Simulation summary

* ordered Ge0.25Sn0.75 (space group Cmme): MACE-MPA-0 (machine-learned potential) volume 34.5 Å³ per atom
* Pt4Au (space group I4/m): MACE-MPA-0 (machine-learned potential) volume 16.1 Å³ per atom
* Sb4Se4TeS (space group P2/m): r2SCAN+D3(BJ) volume 27.5 Å³ per atom
* YNi3ZnAl (space group P2/m): BLYP volume 15.2 Å³ per atom
* SrCaSn2Te3S (space group Pm): vdW-DF2 volume 36.0 Å³ per atom
* cubic antiperovskite Ca3NBi: PET-OMAD-S (machine-learned potential) volume 22.7 Å³ per atom [experimental value: volume = 23.36 Å³/atom (diffraction)]
* AlGa3S2Se4 (space group Cm): MACE-MPA-0 (machine-learned potential) volume 28.6 Å³ per atom
* MgI2 (space group P63mc): r2SCAN+D3(BJ) volume 34.3 Å³ per atom [experimental value: MgI2 (P-3m1): volume = 34.18 Å³/atom (150 K, diffraction)]
* CdGe2O5 (space group C2/c): PBEsol volume 11.4 Å³ per atom
* Ta3TiCo2 (space group Fmm2): r2SCAN volume 15.1 Å³ per atom
* ordered ZnS0.5Te0.5 (space group P3m1), +2.4% biaxial strain parallel to (11-20): PBEsol volume 24.1 Å³ per atom
* infinite-layer SrCuO2 (space group P4/mmm): r2SCAN+D3(BJ)-ATM volume 13.0 Å³ per atom
* ordered ZnSe0.5Te0.5 (space group P3m1): SG4 volume 25.1 Å³ per atom
* SrMoF6 (space group C2/m): r2SCAN (remark: doubtful: it relaxed to a cell whose proportions differ from the given one's by over 8%) volume 14.1 Å³ per atom
* Mg2La2Ag2Si3Ge (space group C2): r2SCAN+SOC volume 20.7 Å³ per atom
* CaRu2GeAs (space group I4mm): r2SCAN volume 18.0 Å³ per atom
* ScGe2SbSeS4 (space group Cm): HSE06 volume 24.2 Å³ per atom
* SrMgCuSi2 (space group I-4m2): SG4 volume 19.1 Å³ per atom
* ordered Mg0.5Cd0.5Ag (space group Fm-3m): PBEsol volume 17.9 Å³ per atom [experimental value: volume = 18.29 Å³/atom (diffraction)]
* GaB2As3 (space group Imm2): r2SCAN volume 16.4 Å³ per atom
* BaSc2As2 (space group I4/mmm): LDA volume 25.1 Å³ per atom
* InGa4As2Sb3 (space group Imm2), +1% biaxial strain parallel to (001): r2SCAN volume 27.8 Å³ per atom
* ordered Sn0.5Ge0.5 (space group R-3m), +2% biaxial strain parallel to (0001): r2SCAN volume 30.0 Å³ per atom
* FrPtF6 (space group R-3m), -1% biaxial strain parallel to (0001): r2SCAN (remark: doubtful: two programs disagree under PBEsol) volume 18.9 Å³ per atom